First-principles data

With PET-OMAD-S (machine-learned potential), we obtain for orthorhombic ordered Sc₀.₈Ga₀.₂N in #71 a shear modulus (Hill average) of 142.0 GPa, a Young's modulus (Hill average) of 343.2 GPa, a Poisson's ratio (Hill average) of 0.209, a longitudinal speed of sound in a polycrystal of 8.870 km/s, a transverse speed of sound in a polycrystal of 5.383 km/s and an elastic Debye temperature of 800.4 K. Calculations on hexagonal BaAu in #194 with DFT-LDA yield a volume of 32.2 Å³/atom. In the lab, BaAu (Pnma) shows a volume of 32.83 Å³/atom (diffraction).